{"formula": "monoclinic Sn₂GeSe₆", "sg": "C2/m", "case": "ε_biax = +1.2% in the (001) plane", "xc": "PBE+D3(BJ)", "volume [Å³/atom]": 25}
{"formula": "orthorhombic AlV₁₂Ge₃", "sg": "Pmmm", "xc": "GGA-PBE", "volume [Å³/atom]": 14}
{"formula": "monoclinic Ni₆Pt", "sg": "C2/m", "case": "ferromagnetic order", "xc": "AM05", "net moment [μB/atom]": 0.6}
{"formula": "rhombohedral Al₂Ag₃Ni₃", "sg": "R3m", "case": "20 GPa", "xc": "SevenNet-0 (machine-learned potential)", "volume [Å³/atom]": 13}
{"formula": "hcp Ni", "sg": "P63/mmc", "xc": "GGA-PBEsol", "remark": "doubtful: it includes the strain energy of another functional's geometry", "energy relative to the fcc structure [meV/atom]": 27.78}
{"formula": "PtFe", "sg": "Pm-3m", "xc": "EAM (force field)", "remark": "not the ground state", "longitudinal speed of sound in a polycrystal [km/s]": 4.446, "transverse speed of sound in a polycrystal [km/s]": 1.984, "elastic Debye temperature [K]": 288.6, "experiment": "PtFe (L1_0, P4/mmm): Debye temperature = 340 K (correlated Debye model)"}
{"formula": "anatase-type ZrO2", "sg": "I41/amd", "xc": "GGA-PBE", "volume [Å³/atom]": 15, "experiment": "ZrO2 (P21/c): volume = 11.72 Å³/atom (diffraction)"}
{"formula": "PtHfSe₄", "case": "sheet", "xc": "HSE03", "ionization energy [eV]": 5.6}
{"formula": "WTiO4", "sg": "Imm2", "case": "+1.2% biaxial strain in the (001) plane", "xc": "r2SCAN+D3(BJ)-ATM", "density of states within about 0.2 eV of the Fermi level [states/eV per atom]": 0.284}
{"formula": "high cristobalite (silicon dioxide)", "case": "+2.4% [001] uniaxial strain", "xc": "PET-OMat-S (machine-learned potential)", "volume [Å³/atom]": 17, "experiment": "unstrained SiO2 (Fd-3m): volume = 15.04 Å³/atom (diffraction)"}
{"formula": "cubic PbVCs₂Cl₆", "sg": "Fm3̄m", "xc": "GGA-PBEsol", "energy of formation [eV/atom]": -1.5}
{"formula": "tetragonal SnGeO₄", "sg": "I4₁/a", "xc": "HSE06@PBE", "calculated smallest direct gap [eV]": 2.975}
{"formula": "B2 ScAl", "sg": "Pm-3m", "case": "+3% biaxial strain in the (111) plane", "xc": "GGA-PBEsol", "remark": "without LO-TO splitting", "top optical phonon [cm-1]": 289}
{"formula": "Cd3Mg4O7", "sg": "Imm2", "case": "-0.5% uniaxial strain along [010]", "xc": "DFT-LDA", "mean electron mass [m_e]": 0.23}
{"formula": "rhombohedral GaIn₂ScO₆", "sg": "R3", "xc": "r2SCAN meta-GGA", "mean electron mass [m_e]": 0.29}
{"formula": "ZrTaSi4", "sg": "F222", "xc": "DFT-LDA", "energy of formation [eV/atom]": -0.6}
{"formula": "cubic Ti₈Ge₇C", "sg": "F4̄3m", "xc": "GGA-PBEsol", "remark": "without LO-TO splitting", "top optical phonon [cm-1]": 582}
{"formula": "α-lithium metaaluminate", "sg": "R3̄m", "xc": "SevenNet-l3i5 (machine-learned potential)", "elastic constant C44 [GPa]": 54.17, "Poisson's ratio (Hill average)": 0.236, "longitudinal speed of sound in a polycrystal [km/s]": 8.919, "transverse speed of sound in a polycrystal [km/s]": 5.245, "elastic Debye temperature [K]": 854.8, "experiment": "LiAlO2 (phase not stated): Debye temperature = 676 K (calorimetric, low-temperature heat capacity)"}
{"formula": "hexagonal GaIn₂", "sg": "P6̄2m", "xc": "GGA-PBE", "volume [Å³/atom]": 25}
{"formula": "rhombohedral Nb₂CN", "sg": "R3̄m", "case": "ε_biax = -1.5% in the (101̄0) plane", "xc": "GGA-PBEsol", "strain normal to the (10-10) plane [%]": 1.097}
{"formula": "rhombohedral Bi₂YGd", "sg": "R3̄m", "case": "keeping the GdYSb₂ lattice", "xc": "GGA-PBEsol", "largest spin moment on one atom [μB]": 6.943}
{"formula": "orthorhombic In₂Sc₂YN₅", "sg": "Imm2", "case": "ε_biax = +2% in the (001) plane", "xc": "DFT-LDA", "lowest optical phonon at the zone centre (negative if imaginary) [cm⁻¹]": 93.90}
{"formula": "rhombohedral TaK₂SbO₆", "sg": "R3̄", "case": "keeping the Ag₂TaSbO₆ lattice", "xc": "GGA-PBE", "lowest optical phonon at the zone centre (negative if imaginary) [cm⁻¹]": 121.8, "mean electronic relative permittivity": 4.413, "long-wavelength refractive index (mean over directions)": 2.101, "birefringence (extraordinary less ordinary index)": 0.015}
{"formula": "Al2PAs", "sg": "P-4m2", "case": "+3% shear strain between [001] and [110]", "xc": "HSE06 hybrid DFT", "calculated smallest direct gap [eV]": 2.156}
{"formula": "cubic HgMg₂Li", "sg": "Fm3̄m", "xc": "GGA-PBE", "bulk modulus [GPa]": 43}
{"formula": "triclinic H₁₂CuSnN₂O₆", "sg": "P1̄", "case": "+3% biaxial strain parallel to (100), zero out-of-plane strain", "xc": "rev-vdW-DF2", "remark": "doubtful", "mean electron mass [m_e]": 3.36}
{"formula": "2H-copper indium oxide", "case": "ε_biax = -1% in the (0001) plane", "xc": "PBE+D3", "energy relative to the unstrained cell [meV/atom]": 1.648, "mean in-plane stress, positive in tension [GPa]": -1.836}
{"formula": "Os2CdZn4Ga", "sg": "R-3m", "xc": "RPBE", "volume [Å³/atom]": 15}
{"formula": "diamond-cubic Ge", "sg": "Fd-3m", "xc": "rSCAN", "calculated smallest direct gap [eV]": 0.357}
{"formula": "triclinic ZnHg₃CdMgTe₆", "sg": "P1", "case": "+3.6% [010] uniaxial strain", "xc": "PET-OMAD-S (machine-learned potential)", "volume [Å³/atom]": 33}
{"formula": "orthorhombic V₂Hf₃N₅", "sg": "Immm", "xc": "r2SCAN meta-GGA", "remark": "doubtful", "net moment [μB/atom]": 0.4}
{"formula": "rock-salt BaTe", "sg": "Fm-3m", "xc": "r2SCAN meta-GGA", "remark": "without LO-TO splitting", "top optical phonon [cm-1]": 94}